trigonal Ta₂GeSeTe [P3m1, no. 156] by vdW-DF-cx -> computed band-gap energy 0.0 eV
monoclinic Ga₂SeSTe [Cc, no. 9] by LDA -> computed band-gap energy 1.7 eV
cubic BiPtS [P2₁3, no. 198] by PBEsol -> computed band-gap energy 0.0 eV
Cd6Si2NF [Fm-3m] by PBEsol -> computed band-gap energy 0.0 eV
rhombohedral GeSnSTe [R3m, no. 160], applied [112̄0]–[0001] shear of +5.4% by HSE06 -> computed band-gap energy 0.5 eV
SrPbMo2O8 [I-4] by GLLB-SC -> computed band-gap energy 4.8 eV
tetragonal In₄PdSc₅ [P4/mmm, no. 123] by HSE06 -> computed band-gap energy 0.0 eV
beta-lead dioxide, +1% biaxial strain parallel to (110) by HSE06 -> computed band-gap energy 0.0 eV [experiment: unstrained PbO2 (β, P42/mnm): optical gap 1.7 eV]
CsNa2As [Pmmn] by HSE06 -> computed band-gap energy 0.7 eV
monoclinic C₇H₅F₂NO [P2₁, no. 4], P = 6 GPa by SG4 -> computed band-gap energy 3.2 eV
tetragonal RuTiSr₂O₆ [P4/mmm, no. 123], P4/mmm chemical order, 33% hetero-pairs by mBEEF -> computed band-gap energy 0.0 eV
orthorhombic TaTi [Pmmn, no. 59], using the TiMo cell parameters by HISS+SOC -> computed band-gap energy 0.0 eV
hexagonal AlB₂As₃ [P6₃mc, no. 186], using the AlB₂P₃ cell parameters by r2SCAN -> computed band-gap energy 0.0 eV
GaAl3P2As2 [Amm2], -1.6% biaxial strain in the (010) plane by HISS -> computed band-gap energy 2.1 eV
cubic Tl₇Pt₃ [Im3̄m, no. 229] by PBEsol -> computed band-gap energy 0.0 eV
MnTeS2 [R-3m], +2% biaxial strain in the (0001) plane, other dimensions held by HSE06 -> computed band-gap energy 0.0 eV
monoclinic In₃Ag₈ [C2/m, no. 12] by r2SCAN -> computed band-gap energy 0.0 eV
tetragonal zirconium germanate [I4₁/a, no. 88], -1% biaxial strain parallel to (001) by LDA -> computed band-gap energy 3.9 eV
trigonal Fe₂TiLaGe₂ [P3̄m1, no. 164] by PBEsol -> computed band-gap energy 0.0 eV
rhombohedral Gd₃CdO [R3̄m, no. 166], -3% [0001] uniaxial strain, lateral dimensions fixed by HSE06 -> computed band-gap energy 0.0 eV
monoclinic C₁₀H₈N₂O₂ [P2₁/c, no. 14] by DD-r²SCANH -> computed band-gap energy 5.4 eV
In5Ga3N8 [C222] by HSE06 -> computed band-gap energy 1.3 eV
trigonal Nb₃TiGe₂Sn₂ [P3m1, no. 156] by PBEsol+SOC -> computed band-gap energy 0.0 eV
Ti5Mo3 [P4/mmm], -1.5% uniaxial strain along [001] by r2SCAN -> computed band-gap energy 0.0 eV [experiment: unstrained Ti0.625Mo0.375 (alloy, bcc, Im-3m): band gap 0 eV (a metal, no gap)]
tetragonal Zn₃Hg₂Te₅ [I4̄m2, no. 119] by r2SCAN -> computed band-gap energy 0.6 eV
orthorhombic AlHg₂CuTe₄ [Pmn2₁, no. 31], uniaxial strain ∥ [100]: -3% by PBEsol0 -> computed band-gap energy 1.4 eV
tetragonal MoCs₂Br₅I [I4mm, no. 107], using the Rb₂MoBr₅I cell parameters by LDA -> computed band-gap energy 0.0 eV
orthorhombic ScLaO₂Se [Cmcm, no. 63], uniaxial strain ∥ [100]: +2.4% by HSE06 -> computed band-gap energy 3.0 eV
monoclinic W₄TiNbCN₅ [Pm, no. 6] by r2SCAN -> computed band-gap energy 0.0 eV
monoclinic Zn₂Cd₃Te₅ [Cm, no. 8], +1.6% biaxial strain parallel to (100) by HSE06 (remark: doubtful: the k-mesh, or the interpolation on it, may be too coarse) -> computed band-gap energy 1.6 eV [experiment: Zn0.40Cd0.60Te (alloy, F-43m): band gap 1.84 eV (film, 4.5 K, exciton photoluminescence plus binding energy)]
tetragonal Sc₅P₄S [I4/mmm, no. 139], P = 3 GPa by EV93 -> computed band-gap energy 0.0 eV
Cu2GeSeS2 [Cc] by PBEsol (remark: doubtful: the gap is so narrow that the bands may be crossed or inverted) -> computed band-gap energy 0.0 eV